Calculated properties

At the PET-MAD (a learned potential that was trained on r2SCAN), at its own relaxed structure and not DFT's level, alpha-SnO [P4/nmm] shows an energy of formation of -1.4 eV/atom. Measurements on SnO (P4/nmm) find a formation enthalpy of -68.4 kcal/mol, or -1.48 eV/atom (single crystal, 298 K). At the PET-OMATPES (a learned potential that was trained on r2SCAN), at its own relaxed structure and not DFT's level, monoclinic KOH [P21/c] shows an energy of formation of -1.5 eV/atom. Measurements on KOH (P21/m) find a formation enthalpy of -424.7 kJ/mol, or -1.467 eV/atom (298 K). At the r2SCAN+D3 level, GdVO4 [I41/amd] (remark: in its own antiferromagnetic order) shows a net moment of 0.0 μB/atom. At the PBEsol, Reuss's bound at 300 K, on the crystal relaxed again in that level, spherocobaltite (CoCO3) shows a bulk modulus of 118 GPa. Experiment gives it a bulk modulus of 125 GPa (calcite structure, powder, 300 K, high-pressure energy-dispersive XRD). At the DFT (LDA) level, orthorhombic CaGa2O4 (calcium gallium oxide) [Pna21] shows a lattice constant a of 10.210 Å, a lattice constant b of 7.571 Å and a lattice constant c of 9.004 Å. Measurements on it find a = 10.189, b = 7.725, c = 9.032 Å (diffraction, on the paper's own axes). At the OFR2 level, α-GeSe shows a volume of 23 Å³/atom. Measurements on it find a volume of 22.91 Å³/atom (diffraction). According to SCAN, åkermanite (Ca2MgSi2O7) has an elastic constant C33 of 168 GPa, an elastic constant C44 of 33.3 GPa and an elastic constant C66 of 65.8 GPa. Measurements on it find a C33 of 151 GPa (295 K, piezoelectric resonance), a C44 of 30 GPa (295 K, piezoelectric resonance) and a C66 of 54 GPa (295 K, piezoelectric resonance). According to MS2, TlSe-type TlS has a lattice constant a of 7.815 Å and a lattice constant c of 6.847 Å. In the lab, TlS (I4/mcm) shows a = 7.79, c = 6.79 Å (tetragonal). According to HSEsol, alpha-NiS [P63/mmc] has a lattice constant a of 3.444 Å and a lattice constant c of 5.429 Å. In the lab, it shows a = 3.42, c = 5.3 Å (β, B8). At the RPBE level, Mo5Ge3 [P63/mcm] shows a lattice constant a of 7.490 Å and a lattice constant c of 5.169 Å. At the vdW-DF-cx level, spinel MnCr2S4 shows an energy of formation of -0.7 eV/atom. At the AM05 level, monoclinic BiMnO3 [C2/c] (remark: without LO-TO splitting) shows a top optical phonon of 522 cm-1. When it is measured, the highest zone-centre phonon is 637.4 cm⁻¹ (300 K, Raman scattering). According to AM05, brucite Mg(OH)2 [P-3m1] (remark: without LO-TO splitting) has a top optical phonon of 3686 cm-1. Experimentally, it has a highest zone-centre phonon of 3698 cm⁻¹ (brucite, A2u O-H stretching mode, IR-active). At the B3LYP level, BiTeI [P3m1] (remark: it relaxed far from the starting structure; without LO-TO splitting) shows a top optical phonon of 145 cm-1. In experiments on it, the highest zone-centre phonon is 150 cm⁻¹ (trigonal layered ambient-pressure phase, single crystal, polarised Raman spectroscopy). According to DFT (LDA), cubic Y2O3 has an elastic constant C33 of 233 GPa, an elastic constant C44 of 76.5 GPa and an elastic constant C66 of 76.5 GPa. Measurements on it find a C44 of 67 GPa (cubic, single crystal, 298 K). At the DFT (r2SCAN) level, cubic OsTe2 (osmium telluride) [Pa-3] shows a lattice constant a of 6.441 Å. Measurements on it find a = 6.397 Å (experimental value quoted from Dey and Jain 2004).